DFT results

| crystal | space group | case | experiment | method | calculated energy band gap [eV] |
|---|---|---|---|---|---|
| orthorhombic laughing gas | Pnma | 2 GPa | - | TASK | 7.03 |
| cubic zinc telluride | F-43m | - | band gap = 2.26 eV (bulk) | DD-r²SCANH | 2.38 |
| tetragonal zirconium dioxide | - | - | band gap = 5.8 eV (tetragonal) | HSE06 | 5.71 |
| tetragonal Sc2AuIn | P4/mmm | 1 GPa | - | LDA | 0.00 |
| Hf2SnS6 | P-3m1 | - | - | LDA | 0.88 |
| hexagonal CaCuP | P63/mmc | - | CaCuP (hexagonal, planar Cu-P sheets, P63/mmc): optical gap = 2.5 eV (film, optical transmission and reflection) | PBEsol+D3 | 0.00 |
| monoclinic Fr2Cs3NaH6 | Cm | - | - | HISS | 3.29 |
| orthorhombic ordered Mg0.75Zn0.25O | Pmm2 | 16 GPa | - | PBEsol+D3(BJ) | 2.07 |
| rhombohedral Pb4SnS4Se | R-3m | -1% equibiaxial strain in (0001) | - | GAM | 0.61 |
| monoclinic Rb2SnF2Cl4 | C2/m | fixed Rb2GeF2Cl4 cell | - | HSE06 | 4.89 |
| trigonal GaB2P2Sb | P3m1 | 10 GPa | - | r²SCANh | 0.63 |
| LaPd4Au | Cmmm | on the lattice of LaPd4Cu | - | HSE06 | 0.00 |